First-principles data

DFT-LDA gives A15 Ti3Ir (Pm-3n) a net magnetization of 0.00 Bohr magnetons per atom. In the lab, Th2S3 (Pnma) shows a = 10.99, b = 3.96, c = 10.85 Å (diffraction, on the paper's own axes). r2SCAN meta-GGA predicts that Th2S3 (Pnma) has an a-axis lattice constant of 10.879 Å, a length of lattice vector b of 3.931 Å and a c-axis lattice parameter of 10.995 Å. In the lab, Tl3PS4 (Pnma) shows a band gap of 2.0 eV (from S K emission and absorption edges, error 0.2 eV, X-ray emission and absorption). r2SCANh gives orthorhombic thallium tetrathiophosphate (Tl3PS4) (Pnma) a computed electronic band gap of 2.98 eV. As measured, ZrAl2 (P63/mmc) has a = 5.282, c = 8.748 Å (Zn2Mg type). rev-vdW-DF2 gives C14 ZrAl2 (P63/mmc) an a-axis lattice constant of 5.276 Å and a c-axis lattice parameter of 8.738 Å. GGA-PBEsol predicts that cubic strontium germanate (SrGeO3) (Pm-3m) has a G_iso of 128 GPa, an isotropic Young's modulus of 311 GPa, an aggregate Poisson's ratio of 0.213, a C11 of 317 GPa, a C12 of 112 GPa and a C13 of 112 GPa. vdW-DF-cx predicts that orthorhombic Bi2I4O13 (P2_12_12_1) has a ΔH_f of -0.68 eV per atom. PET-MAD (a learned potential that was trained on r2SCAN), at its own relaxed structure and not DFT's predicts that Pd2ZrGa (Fm-3m) has a ΔH_f of -0.75 eV per atom. Experimentally, LiH (Fm-3m) has a highest zone-centre phonon of 592.4 cm⁻¹. rev-vdW-DF2 predicts that LiH (Fm-3m) (remark: without LO-TO splitting) has a highest Γ-point phonon frequency of 581 1/cm. As measured, CaB6 (Pm-3m) has a Young's modulus of 451 GPa (CaB6 type). revTPSS gives cubic calcium hexaboride (CaB6) (Pm-3m) a G_iso of 86.0 GPa, an isotropic Young's modulus of 217 GPa, an aggregate Poisson's ratio of 0.261, a C11 of 441 GPa, a C12 of 6.0 GPa and a C13 of 6.0 GPa. In experiments on Zn (P63/mmc), the volume is 15.21 Å³/atom (diffraction). revPBE+D3 predicts that hcp zinc has an atomic volume of 13.8 Å³/atom. LC-ωPBE gives cristobalite-like boron phosphate (r²SCAN-relaxed geometry) a computed electronic band gap of 15.38 eV. Experimentally, CaCuP2O7 (P21/c) has a volume of 11.77 Å³/atom (diffraction). RPBE predicts that monoclinic CaCuP2O7 (P2_1/c) has an atomic volume of 13.0 Å³/atom.